Computed values

crystal	space group	system	functional	remark	result	experimental value
Ru2Ir9Co	P4/mmm	+2.4% biaxial strain in the (001) plane	DFT (LDA)	-	calculated band gap 0.0 eV	-
C5H4N2O3Te2	P-1, triclinic	-	rVV10	doubtful: the cell isn't fully relaxed	ΔH_f -0.3 eV atom⁻¹	-
lithium rhodium oxide Li3RhO4	I4/mmm, tetragonal	-	PBEsol+SOC	-	electronic density of states near the Fermi level (within about 0.2 eV) 0.558 states/eV per atom; largest local spin magnetic moment μ_spin 0.932 μ_B; largest orbital moment magnitude on any atom 0.021 μ_B	-
strontium bismuth oxide SrBi2O6	P-31m, trigonal	-	DFT (r2SCAN)	-	cell parameter a 5.586 Å; c 5.368 Å; ρ 6.888 g/cm3; ⟨d_NN⟩ 2.168 Å; minimum first-shell coordination distance d_min of O 2.118 Å; first-shell O bond distance (max.) 2.118 Å	a = 5.541, c = 5.34 Å (diffraction)
C14H8Fe2N6O4S4	P-1, triclinic	at 4 GPa	r2SCAN+D3(BJ)	-	net spin moment 0.1 Bohr magnetons per atom	-
MoB3 (molybdenum triboride)	R-3m, rhombohedral	-	HSEsol	-	calculated band gap 0.0 eV	-
SrInAlS4	P4/nbm	-	DFT (r2SCAN)	-	electron effective mass m* 0.35 m0	-
gray arsenic	-	+1.5% uniaxial strain along [11-20]	rVV10	-	cell volume per atom 24 A^3/atom	unstrained As (R-3m): volume 21.33 Å³/atom (78 K, diffraction)
Cr2AlN	P63/mmc	-	hybrid DFT (HSE06)	doubtful	ΔH_f -0.2 eV atom⁻¹	-
Mn2SeTe	Pmmn, orthorhombic	on the lattice of Cd2SeTe	DFT (r2SCAN)	-	⟨d_NN⟩ 2.864 Å; mean distance d_avg of the 6 nearest atoms from the Mn site 2.952 Å	-
Pr-Pt-Pd-In compound PrPtPdIn	P63mc, hexagonal	-	r2SCAN+SOC	-	net spin moment 0.6 Bohr magnetons per atom	-
yttrium palladium platinum nitride Y4PdPtN4	Cmmm, orthorhombic	on the lattice of La4PdPtN4	DFT-PBEsol	-	electronic density of states near the Fermi level (within about 0.2 eV) 0.100 states/eV per atom	-
indium gallium sulfide In3GaS4	Cm, monoclinic	+2% biaxial strain in the (100) plane, other dimensions held	rev-vdW-DF2	-	electron effective mass m* 0.11 m0	-
Zr-Ir-Co compound ZrIrCo	Imma, orthorhombic	-	PET-OMat-S (machine-learned potential)	-	cell volume per atom 15 A^3/atom	-
selenospinel CuRh2Se4	-	-1.5% biaxial strain in the (100) plane	MACE-MPA-0 (machine-learned potential)	-	E_strained − E_unstrained 3.671 meV atom⁻¹; ⟨σ_∥⟩ (tension positive) -1.964 GPa	-
Cu-Fe compound Cu5Fe	Cmmm, orthorhombic	-	EV93	-	net spin moment 0.5 Bohr magnetons per atom	-